Calculated properties

At the PBEsol level, silicon-III (ε_[110] = -1.5%, uniaxial) shows a cell volume per atom of 17.9 Å³/atom. As measured, unstrained Si (Ia-3) has a volume of 18.26 Å³/atom (diffraction).
At the HSE06 level, V5InC2 (Immm) shows a cell volume per atom of 11.8 Å³/atom.
According to MACE-MPA-0 (machine-learned potential), CdMgSSe (R3m) has a cell volume per atom of 26.7 Å³/atom.
According to PET-OMat-S+D3(BJ) (machine-learned potential), Cd4MgSeTe4 (R3m) has a cell volume per atom of 33.1 Å³/atom.
According to HSE06, the cadmium zinc selenide Cd5Zn2Se7 (R3m) has a cell volume per atom of 27.3 Å³/atom.
According to vdW-DF2, CdHg3MgTe5 (R3m) has a cell volume per atom of 39.6 Å³/atom.
According to PBEsol, the Mn-Fe-Pd-Ni compound MnFe3Pd3Ni (Pmm2) (at p = 8 GPa) has a cell volume per atom of 12.3 Å³/atom.
According to HSE06, the cesium aluminum selenide CsAlSe2 (C2/c) has a cell volume per atom of 35.6 Å³/atom.
At the SG4 level, Sc5PSe4 (I4/m) (at p = 8 GPa) shows a cell volume per atom of 18.0 Å³/atom.
According to OFR2, the barium silver fluoride BaAgF6 (C2/m) has a cell volume per atom of 14.5 Å³/atom.
At the r2SCAN level, the tin selenide Sn3Se4 (C2/m) (-3% equibiaxial strain in (001)) shows a cell volume per atom of 27.4 Å³/atom.
At the PBEsol level, GaAlZnFeSc4 (R3m) shows a cell volume per atom of 17.3 Å³/atom.
According to PBEsol, MoPd2 (I4/mmm) has a cell volume per atom of 14.6 Å³/atom.
According to PBEsol, CrWN2 (Pmm2) (-0.8% biaxial strain in the (001) plane) has a cell volume per atom of 8.9 Å³/atom.
At the SevenNet-0 (machine-learned potential) level, the scandium titanium nitride Sc2TiN3 (I4/mmm) shows a cell volume per atom of 10.8 Å³/atom.
According to rVV10, CIN (R3m) (at 1 GPa) has a cell volume per atom of 23.0 Å³/atom.
At the PBEsol level, the strontium scandium hafnium oxide Sr3Sc2HfO9 (P-3m1) shows a cell volume per atom of 13.7 Å³/atom.
At the r2SCAN level, the Fe-Cu-Al compound FeCu2Al4 (R3m) shows a cell volume per atom of 13.6 Å³/atom.
At the PET-MAD-S 1.6 (machine-learned potential) level, the Ru-Al-Sn compound Ru6Al5Sn (Cmmm) shows a cell volume per atom of 13.8 Å³/atom.
At the rMS-RPBEl level, K2NiF4-type Ca2SiO4 (I4/mmm) (at 16 GPa) shows a cell volume per atom of 10.1 Å³/atom. Measurements on Ca2SiO4 (P21/c) at ambient pressure find a volume of 12.37 Å³/atom (diffraction).
At the PBEsol level, La2Ni2SnSiN2 (P4mm) shows a cell volume per atom of 16.3 Å³/atom.
According to r²SCAN+D3(BJ), tellurium disulfide (R-3m) has a cell volume per atom of 24.8 Å³/atom.
At the MACE-MPA-0 (machine-learned potential) level, the Ti-Zn-Ga compound Ti2ZnGa3 (Cmmm) (ε_[100] = -0.5%, uniaxial) shows a cell volume per atom of 15.4 Å³/atom.
At the SCAN level, the Ti-Cr compound Ti2Cr (I4/mmm) (+3% equibiaxial strain in (001)) shows a cell volume per atom of 15.3 Å³/atom.